When Ca2ScNbO6 (Fm-3m, #225) is calculated with rev-vdW-DF2, the computed smallest valence-to-conduction band gap at the same k-point is 2.821 eV.

When AgI3 (R-3m, #166) is calculated with DFT-LDA, the min. optical phonon freq. at Γ (imag. as negative) is 36.37 cm^-1.

We ran DFT (PBEsol) on BaCaAu2Ag2 (P-3m1) and found that its V/N is 25 A^3/atom.

When Zr2InC (R3m, #160) is calculated with HSEsol, the min. optical phonon freq. at Γ (imag. as negative) is 85.47 cm^-1.

We ran r2SCAN+SOC on Sc2ZrAgCu2Al3 (Amm2) and found that its V/N is 17 A^3/atom.

We ran r2SCAN+D3(BJ)-ATM on InGa2AlO6 (R-3) (-0.75% biaxial strain in the (0001) plane) and found that its V/N is 10 A^3/atom.

When CsMg2Cd2As3 (Pmmm) is calculated with r2SCAN+D4, the computed bandgap energy is 1.1 eV.

When VMn2Ga (Fm-3m) is measured, the ordered moment is 1.28 μB (for Mn, with roughly 8% anti-site disorder, at 6 K, by neutron diffraction). We ran DFT-LDA on VMn2Ga (I4/mmm, #139) (remark: doubtful) and found that its density of states within about 0.4 eV of the Fermi energy is 0.901 states/eV per atom, its spin polarisation near the Fermi level is -58.83 % and its maximum local spin moment is 1.446 μB.

When Pb8SSe6Te (Cmmm) is calculated with HISS+SOC, the computed bandgap energy is 0.2 eV.

When CsHO (Cmc21, #36) is calculated with DFT-LDA, the one-third of the trace of the high-frequency dielectric tensor is 3.131 and the mean long-wavelength refractive index is 1.769.

We ran r2SCAN meta-GGA on NbRhSb (F-43m, #216) (remark: without LO-TO splitting) and found that its highest phonon wavenumber at q = 0 (without LO–TO splitting) is 210 cm^-1.

We ran r2SCAN meta-GGA on PbSi3Ge4 (R3m, #160) and found that its formation energy per atom is 0.1 eV per atom.

When Fr2LuAgI3Br3 (Fmm2, #42) is calculated with B3PW91, the computed bandgap energy is 3.8 eV.

We ran LC-ωPBE on CaZrN2 (R-3m, #166) (P = 1.5 GPa) and found that its computed bandgap energy is 6.3 eV.

We ran PET-OMat-S (machine-learned potential) on Cs2Al2As2S (C2/m, #12) (P = 8 GPa) and found that its min. optical phonon freq. at Γ (imag. as negative) is 62.15 cm^-1.

We ran r2SCAN meta-GGA on LaScSe2O2 (Aea2) and found that its ρ_calc is 5.518 g/cm³, its mean nearest-neighbour distance is 2.178 angstrom, its cell parameter a is 5.871 angstrom, its cell parameter along the b axis is 5.970 angstrom, its unit-cell parameter c is 12.84 angstrom and its mean nearest-neighbour (NN) distance of scandium for a coordination number of 4 is 2.361 angstrom.